DFT results

crystal & space group & expt. & functional & V/N [Å3/atom] \\
\hline
zircon-type hafnium orthosilicate & - & volume = 10.73 Å³/atom (diffraction) & DFT-r2SCAN & 10.8 \\
CuZnAuSiTe$_{4}$ & I-4, No. 82 & - & r2SCAN+rVV10 & 27.5 \\
Mg$_{2}$OsH$_{6}$ & Fm-3m, No. 225 & - & DFT-r2SCAN & 8.2 \\
SrCaZn & P4/nmm & - & r2SCAN+rVV10 & 33.1 \\
Pd$_{5}$AgP & P4/mmm, No. 123 & - & DFT-r2SCAN & 15.3 \\
Y3In2Ga3O12 & Ia-3d & - & r2SCANh & 12.4 \\
NbSb$_{6}$O$_{12}$ & R-3, No. 148 & - & DFT-r2SCAN & 16.0 \\
Nd$_{4}$GaTe$_{3}$ & P2/c, No. 13 & - & r2SCAN+rVV10 & 31.2 \\
BaMn$_{2}$Ru$_{4}$O$_{11}$ & Cc, No. 9 & - & r2SCAN+U & 11.7 \\
zinc telluride (ZnTe) & - & volume = 28.08 Å³/atom (diffraction) & DFT-HSE06 & 29.0 \\
Au4Al3 & I4/mmm & - & DFT-r2SCAN & 16.4 \\
InV$_{2}$O$_{5}$ & C2/c, No. 15 & - & DFT-r2SCAN & 11.1 \\
Sc3SnB & Pm-3m & volume = 19.10 Å³/atom (diffraction) & r2SCAN+rVV10 & 19.9 \\
Bi$_{2}$Sb$_{2}$S$_{3}$ & R-3m, No. 166 & - & optB86b-vdW & 27.4 \\
Ag3Bi7S12 & C2/m & - & r2SCAN+rVV10 & 23.9 \\
Mg$_{2}$VN$_{3}$ & Cmc2$_{1}$, No. 36 & - & DFT-r2SCAN & 12.0 \\